Calculated properties

DFT-PBEsol run on TaWC₂ in P6̄m2 finished: formation energy = -0.15 eV atom⁻¹
DFT-PBE run on TaMoN₂ in P6̄m2 finished: formation energy = -0.57 eV atom⁻¹
rSCAN run on Mg3P2 in Pn-3m (remark: doubtful: it includes the strain energy of another functional's geometry) finished: formation energy = -0.64 eV atom⁻¹ [observed: Mg3P2 (Ia-3): formation enthalpy -464.6 kJ/mol (298 K, relative to white phosphorus)]
PET-OMat-S (machine-learned potential) run on Ru₂NiAl₃ in Pmmm finished: formation energy = -0.70 eV atom⁻¹
rev-vdW-DF2 run on ZnSnSe2 in P-6m2 finished: formation energy = -0.37 eV atom⁻¹
WC run on InGaAlAs3 in P3m1 (remark: doubtful: it includes the strain energy of another functional's geometry) finished: formation energy = -0.29 eV atom⁻¹
DFT-PBEsol run on BaCaZr₂O₆ in P4/mmm (remark: doubtful: it includes the strain energy of another functional's geometry) finished: formation energy = -3.29 eV atom⁻¹
DFT-PBEsol run on WZrS3Se, sheet finished: formation energy = -0.98 eV atom⁻¹
MACE-MPA-0 (machine-learned potential) run on TiCd in Pm3̄m finished: formation energy = 0.09 eV atom⁻¹
DFT-PBE run on KLaAl2As2 in Pm finished: formation energy = -0.49 eV atom⁻¹
MACE-MPA-0+D3(BJ) (machine-learned potential) run on ScTaO₄ (scandium tantalate) in Cmc2₁ finished: formation energy = -3.28 eV atom⁻¹
DFT-r2SCAN run on CSiO₄ in P321 finished: formation energy = -1.78 eV atom⁻¹
rVV10 run on MgGe2HfO5 in P3m1 finished: formation energy = -2.11 eV atom⁻¹
vdW-DF run on Pb₂Zn₂Se₃Te in Pm finished: formation energy = -0.58 eV atom⁻¹
DFT-r2SCAN run on NaV₂O₅ in Pmmn (remark: doubtful: it includes the strain energy of another functional's geometry) finished: formation energy = -2.57 eV atom⁻¹
DFT-PBE run on AlCu in P1̄ finished: formation energy = -0.22 eV atom⁻¹ [observed: AlCu (η2, C2/m): formation enthalpy -39.9 kJ/mol]
DFT-PBE run on Pb₂ZrTiO₆ (PZT 50/50) in P4/mmm finished: formation energy = -2.37 eV atom⁻¹
DFT-r2SCAN run on Ni₆BSi₂ in P6̄2m (remark: doubtful: it includes the strain energy of another functional's geometry) finished: formation energy = -0.47 eV atom⁻¹
revTPSS run on BSbO₄ in P3₁21 finished: formation energy = -1.59 eV atom⁻¹
DFT-PBE run on Ho₂Mn₃Si in Cmcm finished: formation energy = -0.21 eV atom⁻¹
DFT-r2SCAN run on ordered AlSb₀.₅As₀.₅ in P4̄m2 finished: formation energy = -0.41 eV atom⁻¹
DFT-r2SCAN run on rutile-type rhodium dioxide (remark: doubtful: it includes the strain energy of another functional's geometry) finished: formation energy = -1.00 eV atom⁻¹ [observed: formation enthalpy -244.9 kJ/mol (powder, 298.15 K, solid-state EMF cell)]
DFT-PBEsol run on NiOCl, 2D slab finished: formation energy = -0.71 eV atom⁻¹
PET-OMAD-S+D3(BJ) (machine-learned potential) run on TlGaS2 in P-6m2 finished: formation energy = -0.42 eV atom⁻¹
DFT (LDA) run on ordered Hf₀.₂₅Ti₀.₇₅Si in Pmma finished: formation energy = -0.59 eV atom⁻¹
PBE+D3(BJ) run on AlB₃P₄ in Imm2 finished: formation energy = 0.25 eV atom⁻¹
DFT-PBE run on TaS₂ (tantalum disulfide), 2D slab finished: formation energy = -1.06 eV atom⁻¹
DFT-PBEsol run on Ge₂ZnO₃ in C2/m finished: formation energy = -1.21 eV atom⁻¹
DFT-PBEsol run on ordered PbS₀.₅Se₀.₅ in P4/mmm finished: formation energy = -0.53 eV atom⁻¹
optB88-vdW run on TaPt2S6 in C2/m finished: formation energy = -0.75 eV atom⁻¹
DFT-PBE run on CrNb3N4 in R-3m (remark: doubtful) finished: formation energy = -0.85 eV atom⁻¹
DFT-PBEsol run on NbHfGa6 in C2/m finished: formation energy = -0.41 eV atom⁻¹